B4AsP3 in I-42m by DFT-HSE06 → volume 12 Å³/atom
rock salt CdTe in Fm-3m by r2SCAN+rVV10 → volume 28 Å³/atom; vs experiment: CdTe (F-43m): volume = 34.01 Å³/atom (diffraction)
Sn5Sb6 in R-3m by DFT-r2SCAN → volume 29 Å³/atom
ScCoSi in Pnma by DFT-r2SCAN → volume 15 Å³/atom